{"compound": "BeCN2", "space_group": "I-4m2", "system": "at 5 GPa", "method": "r²SCAN", "calculated smallest direct gap [eV]": 4.409}
{"compound": "tetragonal ordered Mg₀.₄Zn₀.₆O", "space_group": "I4̄m2", "system": "under 3 GPa", "experiment": "Mg0.4Zn0.6O (alloy, wurtzite, P63mc): optical gap = 4.35 eV (film, 298 K, direct-gap plot, excitonic edge, barrier layer, optical transmittance)", "method": "HSE06", "calculated smallest direct gap [eV]": 3.182}
{"compound": "rhombohedral PbHg₂ZnS₄", "space_group": "R3m", "system": "same cell size and shape as CdHg₂ZnS₄", "method": "HSE06", "calculated smallest direct gap [eV]": 1.709}
{"compound": "tetragonal Ba₃Sc₂Cu₂O₅S₂", "space_group": "I4/mmm", "system": "uniaxial [001] strain of -1.5%", "experiment": "unstrained Ba3Sc2Cu2O5S2 (I4/mmm): band gap = 3.27 eV (powder, diffuse reflectance)", "method": "HSE06", "calculated smallest direct gap [eV]": 2.976}
{"compound": "Ag2ZnSiS2Te2", "space_group": "C2", "method": "GGA-PBEsol", "calculated smallest direct gap [eV]": 0.654}
{"compound": "KSnFI2", "space_group": "P21/m", "system": "+3% biaxial strain in the (001) plane", "method": "HSE06+D3(BJ)", "calculated smallest direct gap [eV]": 3.022, "energy relative to the unstrained cell [meV/atom]": 4.691, "mean in-plane stress, positive in tension [GPa]": 0.780}
{"compound": "tetragonal Ag₂AlBS₄", "space_group": "I4̄", "system": "+1.5% (001) biaxial strain, out-of-plane dimension fixed", "method": "optB88-vdW", "calculated smallest direct gap [eV]": 2.100}
{"compound": "tetragonal BaSe₃", "space_group": "P4̄2₁m", "system": "uniaxial [100] strain of +2.4%", "experiment": "unstrained BaSe3 (P-421m): smallest direct gap = 1.7 eV (powder, optical absorption edge)", "method": "r²SCAN", "calculated smallest direct gap [eV]": 1.286}